DFT results

We ran r²SCAN on TiTaCoAl₃ (Amm2) and found that its formation energy is -0.3 eV per atom. When a neutral In-on-Ni antisite in L21 Ni₂MnIn (32-atom cell) is calculated with GGA-PBE, the average DOS within approximately ±0.4 eV of the Fermi level is 0.655 states/eV per atom, the near-E_F spin polarization is -29.88 %, the net μ_spin per cell is 33.43 Bohr magnetons and the maximum atom-resolved spin moment is 3.576 Bohr magnetons. As measured, CaMn2Ge2 (I4/mmm) has a volume of 18.92 Å³/atom (diffraction). We ran CHGNet 0.3.0 (machine-learned potential) on CaMn₂Ge₂ (I4/mmm) and found that its cell volume per atom is 18 Å3/atom. We ran GGA-PBEsol on ordered Cs₀.₅K₀.₅Pt₂Se₃ (R3m) and found that its longitudinal sound speed in the polycrystalline material is 2.478 km s⁻¹, its polycrystalline shear wave velocity is 1.356 km s⁻¹ and its Debye temperature (elastic) is 150.6 K.